Calculated properties

With PET-OMat-S (machine-learned potential), we obtain for TaTiMoP3 [P3m1, no. 156] a lowest Γ-point phonon frequency excluding acoustic modes (imaginary reported as negative) of 132.4 cm⁻¹.
Experimentally, GaP (P63mc) has a band gap of 2.19 eV (nanostructure, film, 10 K, photoluminescence excitation). Calculations on GaP [P63mc, no. 186] (on the lattice of GaAs) with PW91 yield a calculated band gap of 0.83 eV.
With rev-vdW-DF2, we obtain for InB2P3 [Fmm2, no. 42] a density ρ of 3.389 g/cc, an average nearest-neighbor distance ⟨d_NN⟩ of 1.962 Å, a cell length a of 6.911 Å, a lattice constant b of 10.66 Å, a cell length c of 6.100 Å and a P-site bond length averaged over the 2 nearest neighbours of 1.883 Å.
With optB88-vdW, we obtain for MnCoNi6 [P4/mmm] a total DOS at the Fermi energy of 1.247 states/eV per atom, a spin polarisation near the Fermi level of -61.45 % and a maximum local spin moment of 3.234 μ_B.
Calculations on WPF [P-6m2, no. 187] (at 1 GPa) with LDA yield a volume per atom of 13.9 Å³/atom.
Calculations on CuAu-ordered Ga2PAs [P-4m2] with PBE yield a volume per atom of 22.4 Å³/atom.
Measurements on InN (wurtzite, P63mc) find a formation enthalpy of -4.6 kcal/mol (298 K). Calculations on B1 InN with AM05 yield a ΔE_f of 0.06 eV per atom.
Calculations on CsW2Se6 [Fd-3m, no. 227] with PBE yield a ΔE_f of -0.24 eV per atom.
Experimentally, unstrained Cu3PSe4 (Pmn21) has a band gap of 1.35 eV (optical band gap). Calculations on enargite-type Cu3PSe4 (+1% biaxial strain in the (100) plane) with PBEsol yield a calculated band gap of 0.00 eV.
Calculations on LiPbAs [P42/mmc, no. 131] with SevenNet-0 (machine-learned potential) (remark: doubtful: it relaxed to a cell whose proportions differ from the given one's by over 8%) yield a volume per atom of 29.0 Å³/atom.
With r²SCAN, we obtain for W2GeSiO8 [Pmmm, no. 47] (+6.75% shear strain between [001] and [100]) a DOS within ~0.4 eV of E_F of 0.312 states/eV per atom.
Calculations on NbReSi4 [C2/m] (+2.4% biaxial strain in the (001) plane) with PBE yield a volume per atom of 14.4 Å³/atom.
With PW91, we obtain for SnSiO4 [F-43m] a CBM effective mass of 0.49 m0.
With PBEsol, we obtain for Cu4BiAs3S4 [Pm] (remark: doubtful: the average over energy may be far from the value at the Fermi level itself, and can even change the other way) a DOS within ~0.4 eV of E_F of 0.131 states/eV per atom.
Calculations on MoRe [Cmm2, no. 35] (at 3 GPa) with PBE yield a DOS within ~0.2 eV of E_F of 0.915 states/eV per atom.
With PBEsol, we obtain for SnZrO3 [R3m, no. 160] (+1% biaxial strain in the (0001) plane, other dimensions held) (remark: without LO-TO splitting) a maximum zone-center phonon frequency (no LO-TO splitting) of 558 cm⁻¹.
When unstrained Bi2Te3 (rhombohedral, R-3m) is measured, the band gap is 0.14 eV (ceramic, 300 K, FTIR optical absorption). With WC, we obtain for Bi2Te3 [R-3m, no. 166] (+1.5% biaxial strain in the (0001) plane) (remark: doubtful: the gap is so narrow that the bands may be crossed or inverted) a calculated band gap of 0.12 eV.
In experiments on Sr2ZnN2 (I4/mmm), the volume is 19.24 Å³/atom (diffraction). Calculations on Sr2ZnN2 [I4/mmm] with PBEsol yield a volume per atom of 18.6 Å³/atom.
Calculations on InGaN2 [P3m1, no. 156] with PBE+D3(BJ) yield a lowest Γ-point phonon frequency excluding acoustic modes (imaginary reported as negative) of 132.1 cm⁻¹.
With WC, we obtain for a freestanding sheet of Cd2ZnCl6 (+3.6% biaxial strain in its plane) an electron affinity (EA) of 4.00 eV.
With PBEsol, we obtain for ScIn2AlO6 [R3, no. 146] a cell length a of 5.289 Å, a cell length c of 14.00 Å, a density ρ of 5.840 g/cc and an average nearest-neighbor distance ⟨d_NN⟩ of 1.988 Å.
With rev-vdW-DF2, we obtain for ZnPbO2 [P4mm, no. 99] a ΔE_f of -1.19 eV per atom.
With PBE, we obtain for a freestanding sheet of Hf3S5Te (+1.5% biaxial strain in its plane) an ionization potential (IP) of 5.99 eV.
Calculations on Li4VCO6 [C2, no. 5] with PBE0 yield a maximum local spin moment of 0.719 μ_B.
Calculations on a freestanding sheet of La2GeBr2 (+2.4% biaxial strain in its plane) with r²SCAN yield a calculated E_g (direct) of 0.919 eV.
With revPBE, we obtain for NbZr2CN2 [Immm, no. 71] (on the lattice of HfZr2CN2) a DOS within ~0.2 eV of E_F of 0.367 states/eV per atom.
With MACE-MPA-0 (machine-learned potential), we obtain for Ba2HfRuO6 [Fm-3m] a volume per atom of 14.1 Å³/atom.
Calculations on YNbO4 [I-4m2, no. 119] (+2% uniaxial strain along [110], other dimensions held) with PBEsol yield an energy difference ΔE with respect to the unstrained lattice of 3.934 meV atom⁻¹ and an axial stress under uniaxial loading (tensile positive) of 4.675 GPa.
With LDA, we obtain for Mg2CdZnO4 [P4/mmm, no. 123] (-3% biaxial strain in the (001) plane) a lowest Γ-point phonon frequency excluding acoustic modes (imaginary reported as negative) of -60.63 cm⁻¹.
With PBEsol, we obtain for Ni2Pt2GeSi3 [Pm, no. 6] a DOS within ~0.4 eV of E_F of 0.282 states/eV per atom.
With HSE06@PBE, we obtain for AlAsO4 [P3121, no. 152] (+1.6% uniaxial strain along [0001], other dimensions held) a calculated band gap of 5.66 eV.
With PBE, we obtain for NiMn2Se4 [Fd-3m, no. 227] (+0.75% uniaxial strain along [001]) (remark: doubtful) a calculated band gap of 0.00 eV.